Calculated properties

With TASK, we obtain for ordered Hf0.75Ti0.25SSe in P-3m1 a theoretical smallest direct gap of 0.548 eV.

Calculations on C6H8N2O2 in P2_1/c (at 2 GPa) with DD-RSH-CAM yield a theoretical smallest direct gap of 4.600 eV.

Calculations on C2N2S in Cmce with optB86b-vdW yield a theoretical smallest direct gap of 3.836 eV.

Calculations on IGZO (InGaZnO4) in R3m with r2SCANh yield a theoretical smallest direct gap of 2.621 eV. Experiment gives InGaZnO4 (R-3m) a band gap of 3.27 eV (powder, optical gap).

Calculations on ordered AlTe0.5Se0.5 in P-6m2 with evGW0@r2SCAN yield a theoretical smallest direct gap of 2.714 eV.

With HSEsol, we obtain for C2H4N4 in P2_1/c (at 0.5 GPa) a theoretical smallest direct gap of 6.123 eV and a directionally averaged hole effective mass (harmonic mean) of 4.677 m0.

With SCAN+rVV10, we obtain for CuGa4AlTe8 in P-42m a theoretical smallest direct gap of 0.314 eV.

Calculations on Be8CoIrAl2 in P-4m2 (under uniaxial strain of +1% in the [100] direction, other dimensions fixed) with LAK yield a theoretical smallest direct gap of 0.699 eV.

With evGW@r2SCAN, we obtain for stannous bromide (SnBr2) in Pnma (-1.5% uniaxial strain parallel to [001]) a theoretical smallest direct gap of 3.867 eV. Measurements on unstrained SnBr2 (Pnma) find a band gap of 3.4 eV.

With HSE06@PBE, we obtain for KAg2PS4 in I-42m a theoretical smallest direct gap of 2.760 eV.

With PBEsol+D3, we obtain for MgLi2SnS4 in I-42m a theoretical smallest direct gap of 2.179 eV.

Calculations on WSTe in Cm with r2SCAN+rVV10 yield a theoretical smallest direct gap of 0.776 eV.

With HSEsol, we obtain for NaCuIn2Se4 in I-42m a theoretical smallest direct gap of 0.966 eV.

With GW (G0W0@HSE06), we obtain for Y2CN2O2 in P63/mmc a theoretical smallest direct gap of 5.862 eV.

Calculations on MgZrO3 in P4mm (on the lattice of MgTiO3) with MS2 yield a theoretical smallest direct gap of 2.683 eV.

With DFT-HSE06, we obtain for KNaPH in P3m1 (+3% uniaxial strain along [11-20], other dimensions held) a theoretical smallest direct gap of 2.038 eV, a directionally averaged hole effective mass (harmonic mean) of 0.982 m0, an E_strain of 2.567 meV per atom and a σ_uniaxial (tensile > 0) of 1.244 GPa.

Calculations on LaY4AlO9 in Cm with DFT-HSE06 yield a theoretical smallest direct gap of 5.215 eV.

With DFT-r2SCAN, we obtain for MgNa2SnSe4 in I-4 a theoretical smallest direct gap of 2.270 eV.

With DFT-HSE06, we obtain for InGaAl2BP5 in Cm a theoretical smallest direct gap of 1.382 eV and a directionally averaged hole effective mass (harmonic mean) of 0.408 m0.

With HSE03, we obtain for a 2D sheet of ordered GeS0.5Se1.5 a theoretical smallest direct gap of 0.630 eV.

Calculations on Sr3CdO4 in Pm-3m with GW (G0W0@r2SCAN) yield a theoretical smallest direct gap of 2.186 eV.

With DFT-r2SCAN, we obtain for moganite (SiO2) in C2/c (+3% shear strain between [010] and [001]) a theoretical smallest direct gap of 6.759 eV. Experimentally, unstrained SiO2 (P42/mnm) has an optical gap of 8.75 eV (single crystal, 290 K, optical absorption threshold).

With DFT-r2SCAN, we obtain for AlGa4NP4 in P1 (-1.6% (001) biaxial strain) a theoretical smallest direct gap of 2.110 eV.

With MS2, we obtain for ordered W0.75Mo0.25O3 in I4mm (at 3 GPa) a theoretical smallest direct gap of 0.520 eV.